DFT results

| formula | symmetry | functional | remark | result | lab value |
|---|---|---|---|---|---|
| Ti2AlC MAX phase | P63/mmc | vdW-DF2 | the same as without the splitting, since it is a metal in vdW-DF2 | highest zone-center phonon frequency with LO-TO splitting 588 cm^-1 | - |
| CsOH | Cmc21 | LAK | - | atomic volume 18.9 Å³ per atom | - |
| CsGdHgSe3 | Cmcm | vdW-DF3-opt2 | - | net spin moment 1.17 μB/atom | - |
| ZrNiSn half-Heusler | - | BEEF-vdW | - | unit-cell parameter a 6.177 Å | a = 6.108 Å (laboratory powder XRD) |